Calculated properties

monoclinic Pt$_{4}$Si$_{3}$Ge (Pm, monoclinic), -1.5% (001) biaxial strain by DFT (r2SCAN) => volume 15 A^3/atom
ordered In0.25Ga0.25Al0.5N (P-4m2) by PET-OMat-S (machine-learned potential) => lowest zone-centre optic mode frequency (negative when imaginary) 119.1 cm^-1
CdCuO2 (P3m1) by DFT-LDA => ΔH$_{f}$ -0.8 eV atom⁻¹
TaMoPt2Se8 (P-6m2), +1.6% uniaxial strain along [1-100], other dimensions held by r2SCAN+rVV10 => average nearest-neighbor distance 2.553 Å, shortest Se nearest-neighbour distance 2.503 Å, maximum first-shell bond length around selenium 2.608 Å
trigonal Na$_{3}$ClI$_{2}$ (P-3m1, trigonal), +3% biaxial strain parallel to (0001), zero out-of-plane strain by DFT (PBE) => calculated electronic band gap 3.3 eV
ScGaAl2N4 (P-42m), +1.6% biaxial strain in the (001) plane, other dimensions held by B3LYP => calculated electronic band gap 4.6 eV
rhombohedral Sc$_{2}$CaHfO$_{6}$ (R-3, rhombohedral), under an applied pressure of 3 GPa by PBE0+D3(BJ) => calculated E$_{g}$^dir 7.063 eV
trigonal HfZrS$_{4}$ (P-3m1, trigonal), ε_[1-100] = -1.6%, uniaxial by GLLB-SC => calculated electronic band gap 1.6 eV
cubic Mg$_{2}$HfZrO$_{6}$ (Fm-3m, cubic) by MACE-MPA-0 (machine-learned potential) => ΔH$_{f}$ -2.7 eV atom⁻¹
CsCl-type RhIn by DFT (PBEsol) => density of states within about 0.2 eV of the Fermi energy 0.565 states/eV per atom, avg. Fermi velocity v$_{F}$ 3.841 10⁵ m/s
hexagonal Ba$_{2}$Zr$_{2}$Se$_{3}$Te$_{3}$ (P-6m2, hexagonal) by DFT (PBEsol) => volume 31 A^3/atom
monoclinic MgCdZn$_{2}$O$_{4}$ (Cm, monoclinic) by HSE06@PBE => calculated electronic band gap 2.3 eV
zinc-blende CdS (F-43m), +1% uniaxial strain along [111] by SevenNet-l3i5 (machine-learned potential) (remark: without LO-TO splitting) => top zone-centre optical mode 214 cm^-1; vs experiment: CdS (F-43m): highest zone-centre phonon 246 cm⁻¹ (film, 4.1 nm, 100 K, in situ resonant Raman)
hexagonal PbSb (P-6m2, hexagonal) by TPSS => calculated electronic band gap 0.0 eV; vs experiment: PbSb (phase not stated): band gap 0 eV (a metal, no gap)
zinc-blende GaBi (F-43m, cubic) by rSCAN => density of states within about 0.2 eV of the Fermi energy 0.061 states/eV per atom
monoclinic ZnCdSc$_{4}$Se$_{8}$ (C2, monoclinic) by DFT (PBE) (remark: doubtful) => hole effective mass (harmonic mean over directions) 2.689 m₀
orthorhombic Ga$_{2}$Al$_{2}$Sb$_{3}$As (Amm2, orthorhombic) by PET-OMat-S (machine-learned potential) => arithmetic mean of the Voigt and Reuss shear moduli 30.70 GPa, Hill Young's modulus E$_{H}$ 76.34 GPa, largest normal-mode wavenumber at the simulation cell's Brillouin-zone center 326.5 cm^-1, E − E(Fmm2 ordering) -0.582 meV/atom
hexagonal YSeH (P-6m2, hexagonal), +1% (0001) biaxial strain by mBJ+SOC => effective mass of electrons 0.31 m₀
tetragonal SnCdO$_{2}$ (P4mm, tetragonal), under an applied pressure of 3 GPa by DFT (PBE) => effective mass of electrons 0.35 m₀
rhombohedral AgTaO$_{3}$ (R-3c, rhombohedral), ε_[0001] = -0.75%, uniaxial by revTPSS => hole effective mass (harmonic mean over directions) 1.837 m₀, energy difference ΔE with respect to the unstrained lattice 0.403 meV/atom, uniaxial stress (tension positive) -1.193 GPa
monoclinic YInGa$_{4}$Al$_{2}$N$_{8}$ (Pm, monoclinic), ε_[100] = -1.2%, uniaxial by DFT (PBE) => hole effective mass (harmonic mean over directions) 0.874 m₀
RePtNiGa (F-43m) by DFT (PBE) (remark: not the ground state) => volume 14 A^3/atom
wurtzite AlN, [0001]–[1-100] shear strain: +3.6% by RPBE+D4 (remark: without LO-TO splitting) => top zone-centre optical mode 735 cm^-1; vs experiment: AlN (F-43m): highest zone-centre phonon 646 cm⁻¹ (film, infrared spectroscopic ellipsometry)
HfTaSe$_{4}$, 2D sheet, strained -1% along both in-plane axes by DFT (PBE) => calculated electronic band gap 0.0 eV